## (010) MnFe₂Ga surface (Immm, No. 71), film 10.0 angstroms in thickness
HSE06 results
calculated E_gap: 0.00 eV

## Ir2InGa (P4/mmm), (110) surface, 12.6 Å film
r2SCAN+SOC results
calculated E_gap: 0.00 eV

## IrP₂ (P2₁/c, No. 14)
HSE06 results
calculated E_gap: 1.17 eV
measured: optical gap = 1.0 eV (arsenopyrite, powder, 295 K, approximate, diffuse reflectance)

## Sb₂SSe₂ (R3m, No. 160)
TASK results
calculated E_gap: 1.00 eV
measured: Sb2SSe2 (alloy, Pnma): band gap = 1.25 eV (nanostructure, optical absorption)

## (100) In₆GaSn₂ surface (C2/m, No. 12), film 6.2 angstroms in thickness
HSE06 results
calculated E_gap: 0.00 eV

## (100) RbMgSb surface (P4/nmm, No. 129), film 17.0 angstroms in thickness
HSE06 results
calculated E_gap: 1.45 eV

## Sc₂NiAl, (110) thin film, thickness ≈ 9 Å, In substituted for the outermost Al
LDA results
calculated E_gap: 0.00 eV

## Ta₂WCo₉, (0001) thin film, film thickness ~12 Å, {111}-oriented with respect to the parent cubic axes, Ir in place of the outermost Co
r2SCAN results
calculated E_gap: 0.00 eV